Calculated properties

* Mg1 O3 Zn2 (P3m1), ε_biax = +3% in the (10-10) plane: LDA average volume per atom 12 Å³ per atom
* O2 Sn1 (P42/nmc): LDA average volume per atom 11 Å³ per atom [lab value: O2 Sn1 (P42/mnm): volume 11.91 Å³/atom (diffraction)]